compound; symmetry; system; observed; functional; remark; result
CaSrNH; R3m; -; -; DSH; -; calculated minimum direct band gap 3.505 eV
Ga2Al2PBi3; P3m1; -; -; r²SCAN; without LO-TO splitting; highest phonon wavenumber at q = 0 (without LO–TO splitting) 402 cm⁻¹
ordered In0.5Al0.5MoO4; P-3m1; -; -; r²SCAN; -; "density 3.952 g/cm3; mean nearest-neighbour distance 1.864 angstrom; unit-cell parameter a 5.574 angstrom; cell length c 7.212 angstrom; mean bond length between the In site and its 12 nearest neighbours 3.074 angstrom"
ordered AgSn0.5Ge0.5Br3; R3; -; -; GGA-PBEsol; -; "unit-cell parameter a 7.153 angstrom; cell length c 19.50 angstrom; density 5.110 g/cm3; mean nearest-neighbour distance 2.736 angstrom"
ordered Hf0.75Zr0.25N; P4/mmm; -; -; GGA-PBEsol; without LO-TO splitting; highest phonon wavenumber at q = 0 (without LO–TO splitting) 535 cm⁻¹
La4Se3SCl4; Pm; -; -; HSE; -; calculated energy gap 2.2 eV
GaCoF6; R-3; -; -; SCAN+rVV10; -; "density of states within about 0.2 eV of the Fermi energy 0.646 states/eV per atom; spin polarization P close to the Fermi level -100 %; highest spin moment of any atom 3.248 μ_B"
ordered Cd0.2Mg0.8S0.4Se0.6; R3m; -; -; GGA-PBEsol; -; low-frequency dielectric constant 8
PdIrNb2; P4/mmm; -; -; GGA-PBEsol; -; "density of states within about 0.2 eV of the Fermi energy 0.773 states/eV per atom; avg. Fermi velocity vF 5.029 10⁵ m/s; Voigt–Reuss–Hill shear modulus 104.3 GPa; Young's modulus E in the Hill approximation 273.3 GPa; c11 432.4 GPa; c12 115.9 GPa"
SrB2HfO6; R-3c; -; -; SevenNet-l3i5 (machine-learned potential); -; cell volume per atom 12 Å^3/atom
FrHO; Cmc21; -; -; r²SCAN; -; cell volume per atom 20 Å^3/atom
BN; P-6m2; -3% uniaxial strain parallel to [1-100]; unstrained BN (F-43m): volume = 5.91 Å³/atom (diffraction); rVV10; -; cell volume per atom 9 Å^3/atom
AlNaP2Se3S3; P1; -; -; r²SCAN+D3(BJ); -; cell volume per atom 22 Å^3/atom
ordered KBr0.5I0.5; R-3m; -; -; HSE; -; cell volume per atom 41 Å^3/atom
zinc-blende InSb; -; -; band gap = 0.18 eV (sphalerite, at Γ); r²SCANh; -; calculated energy gap 0.4 eV
AgPt6Mg; Fm-3m; -; -; SG4; without LO-TO splitting; highest phonon wavenumber at q = 0 (without LO–TO splitting) 281 cm⁻¹